| crystal | symmetry | method | volume [A^3/atom] | observed |
|---|---|---|---|---|
| Ag₂In₂GeSe₆ | Cc | HSE06 | 27.3 | volume 25.76 Å³/atom (diffraction) |
| cubic Zn₃N₂ | - | HSE06 | 11.6 | - |
| Mn5Si3-type Ti₅Si₃ | - | r2SCAN | 15.3 | volume 15.57 Å³/atom (diffraction) |
| Pd72Si23As | P1 | r2SCAN | 14.6 | - |